Q: What does PBEsol give for body-centered cubic Rb?
A: The density of states within about 0.2 eV of the Fermi level is 0.887 states/eV per atom, the mean Fermi velocity is 7.353 10⁵ m/s, the shear modulus (Hill average) is 0.93 GPa, the Young's modulus (Hill average) is 2.53 GPa, the elastic constant C11 is 3.33 GPa and the elastic constant C12 is 2.80 GPa.
Experiment gives it a shear modulus of 0.91 GPa (bcc, 298 K, annealed), a Young's modulus of 2.35 GPa (bcc, 300 K, annealed), a C11 of 2.96 GPa (cubic, single crystal, 170 K) and a C12 of 2.44 GPa (bcc).

Task: estimate the r²SCAN result for Zr3Si (space group Pm-3m) (on the lattice of Zr3Al).
Answer: density of states within about 0.2 eV of the Fermi level 0.850 states/eV per atom, mean Fermi velocity 3.612 10⁵ m/s, Drude plasma energy (mean over directions) 4.329 eV and resistivity times mean free path, ρλ (mean over directions) 12.08 10⁻¹⁶ Ω m²

Task: estimate the WC result for RuO2 (space group P42/mnm, no. 136).
Answer: density of states within about 0.2 eV of the Fermi level 0.563 states/eV per atom

Q: What does SCAN give for ScMgGe (space group P63mc, no. 186) (same cell size and shape as ScAuGe)?
A: The density of states within about 0.2 eV of the Fermi level is 0.543 states/eV per atom.

Task: estimate the PBEsol result for Co2P (space group Fm-3m) (on the lattice of Ir2P) (remark: doubtful).
Answer: density of states within about 0.2 eV of the Fermi level 0.816 states/eV per atom

Task: estimate the PBEsol result for D022 TiAl3 (biaxially strained by -0.75% in the (001) plane).
Answer: density of states within about 0.2 eV of the Fermi level 0.411 states/eV per atom, mean Fermi velocity 4.807 10⁵ m/s, Drude plasma energy (mean over directions) 4.309 eV, Drude plasma energy (in the basal plane) 4.439 eV, Drude plasma energy (along c) 4.034 eV and resistivity times mean free path, ρλ (mean over directions) 14.33 10⁻¹⁶ Ω m²

Task: estimate the PBE result for HfTaNbN3 (space group I4mm, no. 107).
Answer: density of states within about 0.2 eV of the Fermi level 0.358 states/eV per atom

Task: estimate the AM05 result for InGaP2 (space group R-3m, no. 166).
Answer: density of states within about 0.2 eV of the Fermi level 0.531 states/eV per atom and mean Fermi velocity 7.045 10⁵ m/s

Q: What does r²SCAN give for B2 RuGa (space group Pm-3m, no. 221)?
A: The density of states within about 0.2 eV of the Fermi level is 0.851 states/eV per atom, the mean Fermi velocity is 4.974 10⁵ m/s, the shear modulus (Hill average) is 104.4 GPa, the Young's modulus (Hill average) is 271.5 GPa, the elastic constant C11 is 334.2 GPa and the elastic constant C12 is 172.2 GPa.

Task: estimate the PBEsol result for MoB2 (space group P6/mmm, no. 191) (same cell size and shape as VB2).
Answer: density of states within about 0.2 eV of the Fermi level 0.394 states/eV per atom, mean Fermi velocity 7.582 10⁵ m/s, elastic constant C11 830.3 GPa, elastic constant C12 301.8 GPa, elastic constant C13 390.3 GPa and elastic constant C33 743.3 GPa

Q: What does PBE give for RhCuAl2 (space group P3m1, no. 156) (same cell size and shape as AgCuAl2) (remark: doubtful)?
A: The density of states within about 0.2 eV of the Fermi level is 0.516 states/eV per atom.

Q: What does PBEsol give for gamma-MoC (space group P-6m2)?
A: The density of states within about 0.2 eV of the Fermi level is 0.208 states/eV per atom, the mean Fermi velocity is 5.781 10⁵ m/s, the Drude plasma energy (mean over directions) is 4.294 eV, the Drude plasma energy (in the basal plane) is 4.454 eV, the Drude plasma energy (along c) is 3.955 eV and the resistivity times mean free path, ρλ (mean over directions) is 16.10 10⁻¹⁶ Ω m².

Task: estimate the r²SCAN result for In (space group I4/mmm).
Answer: density of states within about 0.2 eV of the Fermi level 0.425 states/eV per atom, mean Fermi velocity 15.77 10⁵ m/s, Drude plasma energy (mean over directions) 10.85 eV, Drude plasma energy (in the basal plane) 11.09 eV, Drude plasma energy (along c) 10.36 eV and resistivity times mean free path, ρλ (mean over directions) 7.110 10⁻¹⁶ Ω m²
As measured, it has a plasma energy of 10.9 eV (unrestricted Drude plus two-Lorentz fit).

Q: What does PBEsol give for TaTiMo (space group I4mm, no. 107)?
A: The density of states within about 0.2 eV of the Fermi level is 1.399 states/eV per atom, the mean Fermi velocity is 3.199 10⁵ m/s, the elastic constant C11 is 286.7 GPa, the elastic constant C12 is 118.5 GPa, the elastic constant C13 is 135.7 GPa and the elastic constant C33 is 260.0 GPa.

Q: What does r²SCAN give for TiN (uniaxial strain ∥ [001]: +3.6%, transverse dimensions constant)?
A: The density of states within about 0.2 eV of the Fermi level is 0.430 states/eV per atom, the mean Fermi velocity is 6.959 10⁵ m/s, the Drude plasma energy (mean over directions) is 7.636 eV, the Drude plasma energy (in the basal plane) is 7.745 eV, the Drude plasma energy (along c) is 7.412 eV and the resistivity times mean free path, ρλ (mean over directions) is 6.095 10⁻¹⁶ Ω m².
In experiments on unstrained TiN (Fm-3m), the plasma energy is 7 eV.

Q: What does LDA give for rock-salt TaC (space group Fm-3m) (-0.8% biaxial strain in the (001) plane)?
A: The density of states within about 0.2 eV of the Fermi level is 0.308 states/eV per atom, the mean Fermi velocity is 9.687 10⁵ m/s, the Drude plasma energy (mean over directions) is 8.420 eV, the Drude plasma energy (in the basal plane) is 8.451 eV, the Drude plasma energy (along c) is 8.357 eV and the resistivity times mean free path, ρλ (mean over directions) is 6.795 10⁻¹⁶ Ω m².
In experiments on unstrained TaC (Fm-3m), the plasma energy is 7.9 eV (fit to optical phase data).

Q: What does WC give for CoTi3 (space group P4/mmm, no. 123)?
A: The density of states within about 0.2 eV of the Fermi level is 1.188 states/eV per atom, the mean Fermi velocity is 2.311 10⁵ m/s, the spin polarisation near the Fermi level is -5.10 % and the largest spin moment on one atom is 0.376 μB.

Task: estimate the BLYP result for Ti2AlN (space group P63/mmc) (-1% biaxial strain in the (0001) plane).
Answer: density of states within about 0.2 eV of the Fermi level 0.492 states/eV per atom, energy relative to the unstrained cell 2.525 meV/atom and mean in-plane stress, positive in tension -3.134 GPa

Q: What does WC give for nickeline (NiAs) (space group P63/mmc) (at 5 GPa)?
A: The density of states within about 0.2 eV of the Fermi level is 0.534 states/eV per atom.

Q: What does PBEsol give for NbRuRhAl (space group P4mm, no. 99)?
A: The density of states within about 0.2 eV of the Fermi level is 0.638 states/eV per atom, the mean Fermi velocity is 4.158 10⁵ m/s, the shear modulus (Hill average) is 92.95 GPa, the Young's modulus (Hill average) is 245.5 GPa, the elastic constant C11 is 337.8 GPa and the elastic constant C12 is 151.6 GPa.

Q: What does PBEsol give for Ru2MoNi (space group P-6m2, no. 187)?
A: The density of states within about 0.2 eV of the Fermi level is 1.314 states/eV per atom, the mean Fermi velocity is 3.089 10⁵ m/s, the shear modulus (Hill average) is 119.9 GPa, the Young's modulus (Hill average) is 315.5 GPa, the elastic constant C11 is 442.2 GPa and the elastic constant C12 is 211.1 GPa.

Task: estimate the TPSS result for CdSe (space group Fm-3m, no. 225) (remark: doubtful).
Answer: density of states within about 0.2 eV of the Fermi level 0.125 states/eV per atom

Task: estimate the r²SCAN+rVV10 result for Cu3P (space group P63/mmc, no. 194).
Answer: density of states within about 0.2 eV of the Fermi level 0.067 states/eV per atom

Task: estimate the WC result for HfZrN2 (space group P-6m2, no. 187).
Answer: density of states within about 0.2 eV of the Fermi level 0.261 states/eV per atom

Task: estimate the r²SCAN result for TiWAlC (space group P-6m2, no. 187).
Answer: density of states within about 0.2 eV of the Fermi level 0.541 states/eV per atom

Q: What does PBE give for Ti2MoCN2 (space group P3m1, no. 156)?
A: The density of states within about 0.2 eV of the Fermi level is 0.464 states/eV per atom.

Q: What does r²SCAN give for cubic antiperovskite MgCNi3 (biaxially strained by -3% in the (001) plane)?
A: The density of states within about 0.2 eV of the Fermi level is 0.792 states/eV per atom, the Drude plasma energy (mean over directions) is 3.584 eV, the Drude plasma energy (in the basal plane) is 3.584 eV, the Drude plasma energy (along c) is 3.585 eV, the resistivity times mean free path, ρλ (mean over directions) is 10.44 10⁻¹⁶ Ω m² and the resistivity times mean free path, ρλ (in the basal plane) is 10.65 10⁻¹⁶ Ω m².
In experiments on unstrained MgCNi3 (Pm-3m), the plasma energy is 2.11 eV (polycrystal, 300 K, Drude-Lorentz fit to infrared conductivity).

Task: estimate the r²SCAN result for SnAs (space group I4mm, no. 107).
Answer: density of states within about 0.2 eV of the Fermi level 0.248 states/eV per atom, mean Fermi velocity 14.00 10⁵ m/s, Drude plasma energy (mean over directions) 7.174 eV, Drude plasma energy (in the basal plane) 8.604 eV, Drude plasma energy (along c) 2.519 eV and resistivity times mean free path, ρλ (mean over directions) 13.47 10⁻¹⁶ Ω m²

Task: estimate the MS2 result for HfTaNbC3 (space group I4mm, no. 107).
Answer: density of states within about 0.2 eV of the Fermi level 0.302 states/eV per atom

Task: estimate the PBE result for C40 NbSi2 (space group P6422).
Answer: density of states within about 0.2 eV of the Fermi level 0.395 states/eV per atom

Task: estimate the SCAN result for MgNi2Sn (space group Fm-3m).
Answer: density of states within about 0.2 eV of the Fermi level 0.487 states/eV per atom and mean Fermi velocity 6.558 10⁵ m/s

Task: estimate the PBEsol result for Pd (uniaxial strain ∥ [001]: +2.4%, transverse dimensions constant).
Answer: density of states within about 0.2 eV of the Fermi level 2.178 states/eV per atom, mean Fermi velocity 2.920 10⁵ m/s, Drude plasma energy (mean over directions) 7.286 eV, Drude plasma energy (in the basal plane) 7.276 eV, Drude plasma energy (along c) 7.305 eV and resistivity times mean free path, ρλ (mean over directions) 4.142 10⁻¹⁶ Ω m²
Experiment gives unstrained Pd (Fm-3m) a plasma energy of 6.5 eV (crystalline, Drude fit).